Q: What does MN15-L give for Hf$_4$ZrSe$_8$Te$_2$ in No. 156?
A: The DOS within ~0.4 eV of E$_F$ is 0.170 states/eV per atom.

Task: estimate the v2-sregTM result for Pt$_3$Pd$_2$In in No. 70 (at a pressure of 10 GPa).
Answer: DOS within ~0.4 eV of E$_F$ 0.791 states/eV per atom

Task: estimate the HSE06 hybrid DFT result for Zr$_2$Nb$_3$CrN$_6$ in No. 156 (FM state).
Answer: DOS within ~0.4 eV of E$_F$ 0.296 states/eV per atom, near-E$_F$ spin polarization -11.24 % and maximum site-projected spin moment 2.418 μB

Task: estimate the r2SCAN meta-GGA result for Nb16CuPt in Cmmm.
Answer: DOS within ~0.4 eV of E$_F$ 0.941 states/eV per atom

Q: What does GGA-PBEsol give for Zr$_3$O$_5$ in No. 15 (remark: doubtful: the average over energy may be far from the value at the Fermi level itself, and can even change the other way)?
A: The DOS within ~0.4 eV of E$_F$ is 0.379 states/eV per atom.

Task: estimate the SCAN+rVV10 result for Co$_5$PtAl$_6$ in No. 65.
Answer: DOS within ~0.4 eV of E$_F$ 0.376 states/eV per atom, near-E$_F$ spin polarization 37.09 % and maximum site-projected spin moment 0.863 μB

Q: What does TM give for C4N5S3 in P-1?
A: The DOS within ~0.4 eV of E$_F$ is 0.185 states/eV per atom.

Task: estimate the DFT-LDA result for Co$_3$AsO$_8$ in No. 166 (at a pressure of 20 GPa).
Answer: DOS within ~0.4 eV of E$_F$ 0.697 states/eV per atom, near-E$_F$ spin polarization -59.74 % and maximum site-projected spin moment 0.526 μB

Q: What does r2SCAN+D3(BJ) give for CuSn2Zn3O6 in P4mm (remark: doubtful: a missing or small moment may come from starting with too little spin, or none)?
A: The DOS within ~0.4 eV of E$_F$ is 0.282 states/eV per atom.

Task: estimate the TM result for MgZnCu$_2$N in No. 123.
Answer: DOS within ~0.4 eV of E$_F$ 0.338 states/eV per atom

Q: What does WC give for FeAg3F7 in Cmmm?
A: The DOS within ~0.4 eV of E$_F$ is 0.528 states/eV per atom, the near-E$_F$ spin polarization is 36.00 % and the maximum site-projected spin moment is 3.971 μB.

Task: estimate the HSEsol result for K$_2$ZrTaN$_6$ in No. 139.
Answer: DOS within ~0.4 eV of E$_F$ 0.817 states/eV per atom

Q: What does r2SCAN meta-GGA give for Fe$_2$Pt$_2$Pd$_5$ in No. 12 (FM state)?
A: The DOS within ~0.4 eV of E$_F$ is 0.738 states/eV per atom, the near-E$_F$ spin polarization is -30.07 % and the maximum site-projected spin moment is 3.408 μB.

Task: estimate the GAM result for CO2 in Fm-3m.
Answer: DOS within ~0.4 eV of E$_F$ 0.672 states/eV per atom

Q: What does HSE06 hybrid DFT give for PtPdIr6Si4 in Pm?
A: The DOS within ~0.4 eV of E$_F$ is 0.348 states/eV per atom.

Q: What does rev-vdW-DF2 give for TaMo$_2$PtSe$_8$ in No. 10?
A: The DOS within ~0.4 eV of E$_F$ is 0.609 states/eV per atom.

Task: estimate the r2SCAN meta-GGA result for Zr$_{10}$MoW in No. 2.
Answer: DOS within ~0.4 eV of E$_F$ 1.245 states/eV per atom

Task: estimate the HSE06 hybrid DFT result for delta-molybdenum mononitride in No. 186.
Answer: DOS within ~0.4 eV of E$_F$ 0.265 states/eV per atom

Q: What does WC give for La$_5$Cd$_2$Sn in No. 140 (-2.4% biaxial strain parallel to (001))?
A: The DOS within ~0.4 eV of E$_F$ is 1.429 states/eV per atom.

Q: What does GGA-PBEsol give for copper difluoride in No. 205?
A: The DOS within ~0.4 eV of E$_F$ is 0.491 states/eV per atom, the near-E$_F$ spin polarization is -88.77 % and the maximum site-projected spin moment is 0.723 μB.
In the lab, CuF2 (P21/c) shows an ordered moment of 0.75 μB (for Cu, at 1.9 K, by neutron diffraction, on a powder).

Task: estimate the DFT-LDA result for Ta2NbWSe8 in Pmm2 (+4.5% biaxial strain in the (010) plane, other dimensions held).
Answer: DOS within ~0.4 eV of E$_F$ 0.637 states/eV per atom

Task: estimate the HSE06 hybrid DFT result for Ni$_3$Pd$_3$AgBi in No. 38 (FM state).
Answer: DOS within ~0.4 eV of E$_F$ 0.308 states/eV per atom, near-E$_F$ spin polarization -4.28 % and maximum site-projected spin moment 0.971 μB

Q: What does r2SCAN+rVV10 give for WNbRe$_2$Te$_8$ in No. 44 (remark: doubtful: the average over energy may be far from the value at the Fermi level itself, and can even change the other way)?
A: The DOS within ~0.4 eV of E$_F$ is 0.537 states/eV per atom.

Task: estimate the HSE06 hybrid DFT result for Ba$_4$CoCuSi$_6$ in No. 42.
Answer: DOS within ~0.4 eV of E$_F$ 0.238 states/eV per atom, near-E$_F$ spin polarization -14.21 % and maximum site-projected spin moment 2.022 μB